Calculated properties

At the GGA-PBEsol level, PbSi3C2Ge2 [P3m1] shows a density of electronic states g(E) within roughly 0.2 eV on either side of the Fermi level of 0.144 states/eV per atom.
At the GGA-PBEsol level, Cd3SSeTe [I4mm] shows a density of electronic states g(E) within roughly 0.2 eV on either side of the Fermi level of 0.162 states/eV per atom.
At the LDA level, Ni2H [R-3m] (+1% uniaxial strain along [0001]) shows a density of electronic states g(E) within roughly 0.2 eV on either side of the Fermi level of 1.184 states/eV per atom, a ⟨vF⟩ of 2.127 10⁵ m/s, a spin polarisation in the vicinity of the Fermi level of -43.14 % and a largest on-site spin moment of 0.186 Bohr magnetons.
At the GGA-PBE level, Cu2MnPbTe4 [I-42m] (under 4 GPa pressure) shows a density of electronic states g(E) within roughly 0.2 eV on either side of the Fermi level of 0.362 states/eV per atom, a spin polarisation in the vicinity of the Fermi level of 39.94 % and a largest on-site spin moment of 3.482 Bohr magnetons.
At the r²SCAN level, SrAl2PbO6 [P4/mmm] (at 6 GPa) shows a density of electronic states g(E) within roughly 0.2 eV on either side of the Fermi level of 0.433 states/eV per atom.
At the r²SCAN level, HfTiVN3 [P3m1] shows a density of electronic states g(E) within roughly 0.2 eV on either side of the Fermi level of 0.452 states/eV per atom.
In the lab, Pb2FeTaO6 (alloy, R3m) shows an ordered moment of 3.08 μB (for Fe, 10 K, neutron powder diffraction). According to GGA-PBEsol, Pb2FeTaO6 (lead iron tantalate) [P4/mmm] (remark: not the ground state) has a density of electronic states g(E) within roughly 0.2 eV on either side of the Fermi level of 0.308 states/eV per atom, a spin polarisation in the vicinity of the Fermi level of -46.14 % and a largest on-site spin moment of 3.256 Bohr magnetons.
According to LDA, C16 Zr2Ni [I4/mcm] (ε = -4.5% along [100], all other strain components zero) has a density of electronic states g(E) within roughly 0.2 eV on either side of the Fermi level of 1.011 states/eV per atom.
At the GGA-PBEsol level, In3BSb2P2 [Cmm2] (under 3 GPa pressure) (remark: doubtful) shows a density of electronic states g(E) within roughly 0.2 eV on either side of the Fermi level of 0.090 states/eV per atom.
According to GGA-PBEsol, MoSi2-type Au2Al (ε = -3% along [001], all other strain components zero) has a density of electronic states g(E) within roughly 0.2 eV on either side of the Fermi level of 0.247 states/eV per atom, a ⟨vF⟩ of 11.27 10⁵ m/s, an elastic strain energy of 11.31 meV atom⁻¹ and a uniaxial stress (tension positive) of -7.678 GPa.
At the GGA-PBEsol level, HfTaNb2N4 [P2/m] (under 5 GPa pressure) shows a density of electronic states g(E) within roughly 0.2 eV on either side of the Fermi level of 0.385 states/eV per atom.
At the GGA-PBE level, CoSe [P63/mmc] (-3.6% uniaxial strain along [0001], other dimensions held) shows a density of electronic states g(E) within roughly 0.2 eV on either side of the Fermi level of 0.843 states/eV per atom.
At the r²SCAN level, an atomically thin sheet of ordered TiTe1.5S0.5 (-1.5% in-plane biaxial strain) shows a density of electronic states g(E) within roughly 0.2 eV on either side of the Fermi level of 0.529 states/eV per atom.
At the LAK level, ordered Sn0.5Ge0.5 [Imm2] (+3.6% uniaxial deformation along [010]) shows a density of electronic states g(E) within roughly 0.2 eV on either side of the Fermi level of 0.040 states/eV per atom.
According to GGA-PBEsol, CdI2-type palladium ditelluride has a density of electronic states g(E) within roughly 0.2 eV on either side of the Fermi level of 0.479 states/eV per atom.
According to WC, AgCu3Pd2Sn2 [R3m] has a density of electronic states g(E) within roughly 0.2 eV on either side of the Fermi level of 0.330 states/eV per atom.
At the LDA level, Si2VMo2N5 [R3m] shows a density of electronic states g(E) within roughly 0.2 eV on either side of the Fermi level of 0.449 states/eV per atom.
At the GGA-PBE level, ordered PtGe0.5Si0.5 [P21/m] shows a density of electronic states g(E) within roughly 0.2 eV on either side of the Fermi level of 0.265 states/eV per atom.
According to GGA-PBE, TlGaBi2 [P4/mmm] (remark: doubtful: the k-mesh, or the interpolation on it, may be too coarse) has a density of electronic states g(E) within roughly 0.2 eV on either side of the Fermi level of 0.479 states/eV per atom and a ⟨vF⟩ of 6.984 10⁵ m/s.
According to GGA-PBEsol, TaHf2C3 [Immm] has a density of electronic states g(E) within roughly 0.2 eV on either side of the Fermi level of 0.222 states/eV per atom.
At the GGA-PBE level, CuO (cupric oxide) [P42/mmc] shows a density of electronic states g(E) within roughly 0.2 eV on either side of the Fermi level of 0.563 states/eV per atom and a ⟨vF⟩ of 2.926 10⁵ m/s.
At the GGA-PBE level, Ga3NAs2 [P3m1] shows a density of electronic states g(E) within roughly 0.2 eV on either side of the Fermi level of 0.097 states/eV per atom.
At the r²SCAN level, Ta3Nb3Si4 [Amm2] shows a density of electronic states g(E) within roughly 0.2 eV on either side of the Fermi level of 0.618 states/eV per atom.
At the LAK level, TaGe [F-43m] shows a density of electronic states g(E) within roughly 0.2 eV on either side of the Fermi level of 0.687 states/eV per atom and a ⟨vF⟩ of 4.242 10⁵ m/s.
According to r²SCAN, IrPdSi2 [Pmn21] has a density of electronic states g(E) within roughly 0.2 eV on either side of the Fermi level of 0.160 states/eV per atom.
At the GGA-PBEsol level, KFe2Sb2 [I4/mmm] (keeping the KFe2As2 lattice) (remark: doubtful) shows a density of electronic states g(E) within roughly 0.2 eV on either side of the Fermi level of 0.677 states/eV per atom.
At the GGA-PBEsol level, TiHfCN [P4/mmm] (+2% biaxial strain in (001), no Poisson relaxation) shows a density of electronic states g(E) within roughly 0.2 eV on either side of the Fermi level of 0.321 states/eV per atom and a ⟨vF⟩ of 6.282 10⁵ m/s.
According to GGA-PBE, VMoN2 [R-3m] (remark: doubtful) has a density of electronic states g(E) within roughly 0.2 eV on either side of the Fermi level of 0.855 states/eV per atom and a ⟨vF⟩ of 3.909 10⁵ m/s.
At the GGA-PBEsol level, Ga2InBi3 [P-3m1] (remark: doubtful: the k-mesh, or the interpolation on it, may be too coarse) shows a density of electronic states g(E) within roughly 0.2 eV on either side of the Fermi level of 0.527 states/eV per atom.
According to revPBE, a sheet of WTiTe4 has a density of electronic states g(E) within roughly 0.2 eV on either side of the Fermi level of 0.681 states/eV per atom.
According to LDA+SOC, HfNbCN [P4/mmm] has a density of electronic states g(E) within roughly 0.2 eV on either side of the Fermi level of 0.344 states/eV per atom and a ⟨vF⟩ of 8.181 10⁵ m/s.
According to r²SCAN+rVV10, AgInBi [Imm2] (+2% uniaxial deformation along [010]) has a density of electronic states g(E) within roughly 0.2 eV on either side of the Fermi level of 0.395 states/eV per atom and a ⟨vF⟩ of 10.31 10⁵ m/s.